WMoN2 (P-3m1) by SevenNet-0 (machine-learned potential) → volume per atom 10 Å³/atom
ZnCd3S4 (P-43m) by PBE+D3 → volume per atom 24 Å³/atom
PbH2 (Pnma) by PBE (remark: doubtful: it relaxed to a cell whose proportions differ from the given one's by over 8%) → volume per atom 18 Å³/atom
Zn3SeTe2 (Cmc2_1), +3% (001) biaxial strain by SevenNet-l3i5 (machine-learned potential) → volume per atom 29 Å³/atom
potassium arsenite (R-3m) by r2SCAN → volume per atom 14 Å³/atom; vs measured: KAsO2 (Pbcm): volume 18.03 Å³/atom (diffraction)
berndtite (tin(IV) sulfide) (P-3m1), -0.8% (0001) biaxial strain by PET-OMat-S+D3(BJ) (machine-learned potential) → volume per atom 22 Å³/atom
W2Se3Te (P3m1), -1% biaxial strain in the (0001) plane by PET-OMat-S+D3(BJ) (machine-learned potential) → volume per atom 21 Å³/atom
ThCr2Si2-type BaRu2As2 by optB88-vdW → volume per atom 22 Å³/atom
CdHgBr4 (P-4m2) by vdW-DF → volume per atom 38 Å³/atom
CdZnSnGeO6 (R3) by SevenNet-l3i5 (machine-learned potential) → volume per atom 12 Å³/atom
nickeline (nickel arsenide) (P6_3/mmc) by PBE → volume per atom 15 Å³/atom; vs measured: volume 14.07 Å³/atom (diffraction)
Ba3ZrHf2O9 (P4/mmm) by PET-MAD-S 1.6+D3(BJ) (machine-learned potential) → volume per atom 15 Å³/atom
WMoO6 (I4/mmm), under 7.5 GPa by MACE-MPA-0 (machine-learned potential) → volume per atom 14 Å³/atom
W3MoS4Se4 (Pmm2), +2% biaxial strain in the (010) plane by PBE+D3(BJ) → volume per atom 19 Å³/atom
Ho8CoIn3 (P6_3mc) by PBE → volume per atom 27 Å³/atom
PtPd2NiSi4 (Pm) by PET-OMAD-S (machine-learned potential) → volume per atom 14 Å³/atom
YScNi2Ga10 (Pmmm) by LDA → volume per atom 16 Å³/atom
beta-lithium aluminide (Fd-3m), -1% (111) biaxial strain by PBEsol → volume per atom 16 Å³/atom
silicon carbide (P6_3/mmc), under 2 GPa by r2SCAN+rVV10 → volume per atom 14 Å³/atom; vs measured: SiC (R3m) at ambient pressure: volume 10.35 Å³/atom (diffraction)
2H-WTe2 (P63/mmc), -3% biaxial strain in the (0001) plane by PBE+rVV10L → volume per atom 24 Å³/atom
Li2PbTeO6 (R3) by SevenNet-l3i5 (machine-learned potential) → volume per atom 11 Å³/atom
Zn2HgTe3 (I-4m2) by PBEsol → volume per atom 30 Å³/atom
ceria (cerium dioxide) by CHGNet 0.3.0 (machine-learned potential) → volume per atom 14 Å³/atom; vs measured: volume 13.19 Å³/atom (295 K, diffraction)
zinc-blende HgSe (F-43m), at 2 GPa by PET-MAD-S 1.6 (machine-learned potential) → volume per atom 29 Å³/atom; vs measured: HgSe (F-43m) at ambient pressure: volume 27.98 Å³/atom (diffraction)
HgZn3S3Se (P3m1) by PBEsol → volume per atom 21 Å³/atom
Cd4Hg2STe5 (P3m1), uniaxial strain ∥ [0001]: -1% by MACE-MPA-0 (machine-learned potential) → volume per atom 35 Å³/atom
SiGe (Pmma) by PET-OMAD-S (machine-learned potential) → volume per atom 21 Å³/atom
ZrSnS4 (P2/m) by r2SCAN+rVV10 → volume per atom 23 Å³/atom
Ga2AlP2As (P3m1) by GFN1-xTB (tight binding) → volume per atom 22 Å³/atom
CdZnTe2 (P3m1) by r2SCAN+D4 → volume per atom 32 Å³/atom
ScGaAl2P4 (P4/mmm), +1% (001) biaxial strain by r2SCAN → volume per atom 17 Å³/atom
Ge2BiSb3Te8 (Pm), +1.5% (001) biaxial strain by rev-vdW-DF2 → volume per atom 32 Å³/atom